Calculated properties

magnesium carbide (Mg₂C₃) (space group Pnnm) by LDA => computed band gap 1.60 eV
HgMg₂Zn₂SeTe₄ (space group Cm), +2% biaxial strain parallel to (010), zero out-of-plane strain by PBEsol => computed band gap 0.16 eV
B-Ta₂O₅, (100)-plane biaxial strain: -2% by evGW@r2SCAN => computed band gap 5.17 eV [experiment: Ta2O5 (phase not stated): band gap = 4.0 eV (n-type)]
PdCo₃SiGe₃ (space group Cm) by HISS => computed band gap 0.00 eV
Ca₂AuO₂I (space group R3̄m), +1.5% biaxial strain parallel to (101̄0), zero out-of-plane strain by HSE06 => computed band gap 2.84 eV
nickel boride (NiB₄) (space group R3̄m), (0001)-plane biaxial strain: +1.6% by HSE06 => computed band gap 0.00 eV
calcite-type GaBO₃ (space group R3̄c), constrained to the IrBO₃ lattice by RS-DDH => computed band gap 6.18 eV
uranium oxide (U₃O₈) (space group Cmmm), (010)-plane biaxial strain: +2.25% by HSE06 (remark: doubtful) => computed band gap 2.83 eV [experiment: U3O8 (Amm2): band gap = 1.89 eV (film, UV-vis spectroscopy)]
C₃H₆N₆O₅ (space group P2₁/c), at 3 GPa by HSE06+D3(BJ) => computed band gap 3.16 eV
calcium silver bismuth selenide (Ca₂AgBiSe₄) (space group P2/m) by HSE06 => computed band gap 1.56 eV
barium lanthanum ruthenium oxide (Ba₂LaRuO₆) (space group P1̄) by PBEsol (remark: doubtful: the gap is so narrow that the bands may be crossed or inverted) => computed band gap 0.10 eV
hafnium zirconium nitride (HfZr₅N₆) (space group P6̄2m), constrained to the HfZr₅O₆ lattice by r2SCAN+D3(BJ) => computed band gap 0.00 eV